AlAg (P2/m, no. 10) by PBEsol → volume per atom 16.2 A^3/atom; vs experiment: AlAg (R-3m): volume 17.18 Å³/atom (diffraction)
Pt4TeS3 (I-42m, no. 121) by LDA (remark: doubtful: the cell and its end members may not have kept one structure) → energy relative to the composition-weighted average of PtS and PtTe in their P42/mmc forms 99.55 meV atom⁻¹
K2NaRhF6 (Fm-3m) by HSE06 → calculated direct gap E_g,dir 4.532 eV
CuLi3 (Pm-3m, no. 221) by PBEsol → bulk modulus B 28 GPa